When bulk Cu (Fm-3m) is measured, the band gap is 0 eV (a metal, no gap). PW91 predicts that hcp copper (0001) (6.3 Å slab) has a calculated energy band gap of 0.00 eV.
DFT-PBEsol gives a neutral Nb-on-Al antisite (site 2 of 5) in Ti2NbAl5 [Pmm2] (32-atom cell, from the pure elements) a formation enthalpy of 0.92 eV.
DFT-PBE gives sodium yttrium chloride (11$\bar{2}$0) [R$\bar{3}$, rhombohedral] (7.0 Å slab) (remark: doubtful: it includes the strain energy of another functional's geometry) a specific surface energy of 0.27 J/m^2.
MACE-MPA-0 (machine-learned potential) predicts that aluminum antimonide (110) (8.8 Å slab) has a specific surface energy of 0.52 J/m^2.
Measurements on MoSi2 (I4/mmm) find a work function of 4.73 eV. DFT-PBEsol predicts that α-molybdenum disilicide (001) (15.7 Å slab) has a vacuum work function of 4.49 eV.
r²SCANh predicts that the point defect As$_\text{S}$ (site 2 of 3) in Ga$_4$SeS$_3$ [P3m1, trigonal] (substituted fraction x = 1/12) (remark: doubtful) has a net magnetic moment of the simulation cell (spin only) of 0.500 Bohr magnetons and a highest spin magnetic moment among all atomic sites of 0.130 Bohr magnetons.
DFT-HSE06 gives the (100) surface of GeSiO4 [Cmmm] (12.1 Å film) a calculated E$_g$ (direct) of 4.717 eV.
PBE+D3(BJ) gives the point defect Ga$_\text{Si}$ in Ge$_3$Si [Pmn2$_1$, orthorhombic] (substituted fraction x = 1/8) (remark: doubtful: it includes the strain energy of another functional's geometry) a substitution energy E$_{sub}$ of 0.09 eV.
PBE+U predicts that the point defect Cu$_\text{Mg}$ (site 2 of 2) in magnesium zinc oxide Mg$_4$ZnO$_5$ [C2/m, monoclinic] (substituted fraction x = 1/20) has a net magnetic moment of the simulation cell (spin only) of 1 Bohr magnetons and a highest spin magnetic moment among all atomic sites of 0.699 Bohr magnetons.
WC gives the point defect In$_\text{As}^{×}$ (site 1 of 4) in In$_5$As$_4$Sb [Cm, monoclinic] (30-atom supercell, referenced to the pure elements) (remark: doubtful: it includes the strain energy of another functional's geometry) a formation enthalpy of 1.97 eV.
DFT-PBE predicts that Sc5InN6 [C2/m] has an E$_{form}$ of -1.52 eV/atom.
DFT-PBEsol predicts that SiGeN2O [P21] (remark: doubtful: it includes the strain energy of another functional's geometry) has an E$_{form}$ of -1.12 eV/atom.
MACE-MPA-0 (machine-learned potential) predicts that RuOs3GeSn3 [P1] has a shear modulus (VRH average) of 75.35 GPa, a Young's modulus (Voigt–Reuss–Hill average) of 196.6 GPa, a Γ-point frequency of the computational cell's topmost phonon branch of 230.6 1/cm, an excess enthalpy over a mechanical mixture of R3 Ru$_4$GeSn$_3$ and R3 Os$_4$GeSn$_3$ of -3.564 meV per atom, an isotropic Poisson ratio (VRH) of 0.304 and an aggregate compressional wave velocity V$_P$ of 4.431 km/s.
DFT-PBE predicts that the (11-20) surface of InGa4P3As2 [R3m] (6.0 Å film) has a specific surface energy of 0.61 J/m^2.
PBEsol+D3(BJ) predicts that the point defect H$_\text{i}^{×}$ in Sn$_3$GeO$_8$ [Pmmm, orthorhombic] (24-atom supercell, referenced to the pure elements) (remark: doubtful: it includes the strain energy of another functional's geometry) has a formation enthalpy of 0.25 eV.
AM05 gives the point defect P$_\text{N}$ (site 2 of 6) in indium gallium aluminum nitride In$_3$GaAl$_2$N$_6$ [P1, triclinic] (substituted fraction x = 1/12) (remark: doubtful: it includes the strain energy of another functional's geometry) a substitution energy E$_{sub}$ of 2.53 eV.
DFT (LDA) predicts that the (001) surface of GaAl2 [C2/c] (6.9 Å film) (remark: doubtful: it includes the strain energy of another functional's geometry) has a specific surface energy of 0.79 J/m^2.
DFT-PBE predicts that VMnB2 [Amm2] has a calculated energy band gap of 0.00 eV.
DFT-HSE06 gives the point defect Y$_\text{Hf}$ in HfSiC$_2$ [R3m, rhombohedral] (at a (0001) biaxial strain of +2.25% (ordered structure's axes), site fraction 1/7) a calculated gap between the highest occupied and lowest unoccupied levels of 1.085 eV and a highest spin magnetic moment among all atomic sites of 0.383 Bohr magnetons.
AM05 predicts that the hafnium titanium nitride HfTi$_2$N$_3$ [Immm, orthorhombic] has an electronic DOS in a window of about ±0.2 eV centered on the Fermi energy of 0.421 states/eV per atom.
optB88-vdW predicts that 4H-BaRuO3 [P63/mmc] has an electronic DOS in a window of about ±0.4 eV centered on the Fermi energy of 0.595 states/eV per atom.
DFT (LDA) predicts that the point defect Fe$_\text{Ni}$ in cobalt nickel silicide CoNiSi$_4$ [P4/mmm, tetragonal] (substituted fraction x = 1/4) has an electronic DOS in a window of about ±0.4 eV centered on the Fermi energy of 0.272 states/eV per atom.
When SiO2 (P3221) is measured, the volume is 12.56 Å³/atom (diffraction). DFT-PBEsol predicts that quartz (silicon dioxide) [P3$_2$21, trigonal] has an atomic volume of 12.9 Å³/atom.
DFT-PBE gives the point defect B$_\text{Si}$ (site 2 of 2) in GeSi$_5$N$_8$ [I$\bar{4}$, tetragonal] (substituted fraction x = 1/10) a length of lattice vector a of 6.489 Å, a cell length c of 6.518 Å, a mean distance between the dopant and its 4 nearest neighbours of 1.634 Å and a per-atom volume change ΔV/V$_0$ of -2.431 %.